YSi2NbO8 (space group I-4m2, no. 119) was studied in DD-r2SCANH, where its calculated direct band gap equals 5.133 eV.
Within MACE-MPA-0 (machine-learned potential), VMoCr2N4 (space group P3m1, no. 156) ((0001) in-plane biaxial strain of +2.4%, no out-of-plane cell relaxation) (remark: without LO-TO splitting) is found to have a highest-frequency Γ mode without LO–TO splitting of 519 cm⁻¹.
Within SevenNet-0 (machine-learned potential), NiCu2ScB (space group P4/mmm, no. 123) is found to have an elastic stiffness coefficient c44 of 20.88 GPa, a Poisson's ratio (Voigt–Reuss–Hill average) of 0.378, a vL (polycrystal) of 6.004 km s⁻¹, a S-wave velocity of the polycrystalline material of 2.656 km s⁻¹ and an elastic Debye temperature θD of 381.1 K.
Cu3Nb4 (space group P6/mmm, no. 191) was studied in HSE, where its minimum optical phonon frequency ω_min at the Γ point (imaginary modes negative) equals 102.7 cm⁻¹.
SnInAgTeSe3 (space group P1, no. 1) was studied in SCAN (remark: doubtful: it includes the strain energy of another functional's geometry), where its E_mix (ref. AgInSnTe4 and AgInSnSe4, both I-4) equals 4.790 meV per atom.
Within r²SCAN, YAcRb2Te3S (space group Pm, no. 6) is found to have a mass density of 4.875 g/cc, a ⟨dNN⟩ of 3.158 Å, a unit cell dimension a of 7.964 Å, a unit-cell edge length b of 4.575 Å, a c-axis lattice parameter of 8.777 Å and a lattice angle β of the conventional cell of 106.2 degrees.
PbTl2Cl6 (space group P-3m1, no. 164) was studied in optB86b-vdW (remark: doubtful: it relaxed to a cell whose proportions differ from the given one's by over 8%), where its conduction-band effective mass equals 0.54 m_e.
Within r2SCAN+D3(BJ), Cd3SrS4 (space group P4/mmm, no. 123) is found to have a minimum optical phonon frequency ω_min at the Γ point (imaginary modes negative) of 38.47 cm⁻¹, an orientationally averaged electronic relative permittivity εr,∞ of 7.071 and a directionally averaged long-wavelength refractive index of 2.659.
Within HSE, HgCu2Br3I (space group P1, no. 1) is found to have a volume per atom of 30.4 Å^3/atom.
BeO (space group P42/mnm, no. 136) ((110) in-plane biaxial strain of +2%, no out-of-plane cell relaxation) was studied in HSE, where its calculated direct band gap equals 8.647 eV. Experimentally, unstrained BeO (wurtzite, P63mc) has a band gap of 10.6 eV.
Within WC, Pb2CdS3 (space group P-3m1) is found to have a hole effective mass (harmonic mean over directions) of 0.459 m_e.
Within HSE, AlLiRb2F6 (space group P-3m1, no. 164) is found to have a heat of formation of -3.31 eV/atom.
CuRh (space group Pm-3m, no. 221) was studied in r2SCAN+SOC, where its density of states within about 0.2 eV of the Fermi energy equals 0.780 states/eV per atom, its largest local magnetic moment (spin contribution) equals 0.982 Bohr magnetons and its maximum absolute m_orb over all atomic sites equals 0.085 Bohr magnetons.
Within evGW@r2SCAN, AlGa2P2Sb (space group Cm, no. 8) (in the unit cell of Ga2AlP2As) is found to have a calculated bandgap energy of 1.54 eV.
CdSb2S4 (space group C2/m, no. 12) was studied in r2SCAN+rVV10, where its conduction-band effective mass equals 0.33 m_e.
Within GGA-PBEsol, Mg2BeSe3 (space group Cc) (on the lattice of Mg2BeS3) (remark: without LO-TO splitting) is found to have a highest-frequency Γ mode without LO–TO splitting of 594 cm⁻¹.
Within GGA-PBEsol, ZnHOF (space group R3m, no. 160) (input geometry with Cm symmetry) is found to have a volume per atom of 10.0 Å^3/atom. In experiments on ZnHOF (Pnma), the volume is 9.38 Å³/atom (diffraction).
Within HSE, NiAs-type SnIr (space group P63/mmc, no. 194) ((11-20)-plane biaxial strain: +0.5%) is found to have a minimum optical phonon frequency ω_min at the Γ point (imaginary modes negative) of 105.7 cm⁻¹.
Within PBEsol+SOC, AlMn (space group P4/mmm, no. 123) (P = 10 GPa) is found to have a magnetization M of 0.89 μB/atom.
Ni2Co3Fe (space group P2/m, no. 10) was studied in r²SCAN (remark: without LO-TO splitting), where its highest-frequency Γ mode without LO–TO splitting equals 293 cm⁻¹.
HgPt4Cd3 (space group I4/mmm, no. 139) was studied in GGA-PBEsol, where its minimum optical phonon frequency ω_min at the Γ point (imaginary modes negative) equals 69.87 cm⁻¹.
Within r²SCAN, CdMg4O5 (space group I4/m, no. 87) (remark: doubtful: two programs disagree under PBEsol; without LO-TO splitting) is found to have a highest-frequency Γ mode without LO–TO splitting of 600 cm⁻¹.
Mn3Si (space group Pm-3n) was studied in r²SCAN, where its magnetization M equals 1.26 μB/atom.
Within DD-r2SCANH, SrH2CaO2BrCl (space group Cm) (on the lattice of SrH2PbO2BrCl) is found to have a calculated direct band gap of 7.568 eV.
Within evGW0@PBEsol, Ge3Se4O2 (space group P1, no. 1) ((010)-plane biaxial strain: +1.2%) is found to have a calculated bandgap energy of 2.48 eV.
ScGaAl2N4 (space group Cmmm) (at 4 GPa) was studied in r²SCAN, where its volume per atom equals 9.3 Å^3/atom.
spinel Ni2GeO4 ((001)-plane biaxial strain: +1%) was studied in optB86b-vdW, where its largest local magnetic moment (spin contribution) equals 1.552 Bohr magnetons. Experiment gives unstrained Ni2GeO4 (cubic, Fd-3m) an ordered moment of 2.2 μB (for Ni, 4.2 K).
Within GGA-PBEsol, AgEuSF (space group P4/nmm, no. 129) is found to have a heat of formation of -2.03 eV/atom.
Within r²SCAN, SrCa2Zn (space group P4/mmm) is found to have a phonon resistivity ρph perpendicular to c at room temperature of 21.55 μΩ-cm, a phonon-induced electrical resistivity in the c direction at room temperature of 16.21 μΩ-cm, an e-ph coupling constant of 0.239 and a mean free path of electrons at room temperature of 10.03 nm.
InZnAgMn (space group P4mm, no. 99) (ε_[110] = -2.25%, uniaxial) was studied in GGA-PBEsol (remark: doubtful: it relaxed to a cell whose proportions differ from the given one's by over 8%), where its minimum optical phonon frequency ω_min at the Γ point (imaginary modes negative) equals 72.52 cm⁻¹.
Within HSE, AgBaI2Br (space group C2, no. 5) is found to have a calculated direct band gap of 3.924 eV.
ScO2 (space group P-1, no. 2) was studied in MN12-L, where its density of states within about 0.2 eV of the Fermi energy equals 0.287 states/eV per atom.